At the PBE+U level, Ba1 Cd1 Cr4 O8 (No. 44) shows a volume of 14.4 Å³/atom.
At the DFT (PBE) level, C1 Fe4 Ni2 (No. 227) shows a volume of 10.5 Å³/atom.
According to DFT (PBEsol), orthorhombic Ba2LaCu3O7 (under biaxial strain of -1% in the (001) plane) has a volume of 13.4 Å³/atom.
According to DFT (PBEsol), W2Mo5 (C2/m) has a volume of 15.5 Å³/atom.
At the PET-MAD-S 1.6 (machine-learned potential) level, Pb1 Te3 Tl4 (No. 140) shows a volume of 33.4 Å³/atom. In the lab, it shows a volume of 31.96 Å³/atom (diffraction).
At the r2SCAN meta-GGA level, C2 Mo1 Ti1 W1 (No. 160) shows a volume of 11.7 Å³/atom.
At the GFN1-xTB (tight binding) level, C3 Ge3 Si5 Sn1 (No. 156) shows a volume of 17.2 Å³/atom.
At the DFT (PBEsol) level, C1 N1 Ti1 V1 (No. 123) shows a volume of 9.1 Å³/atom.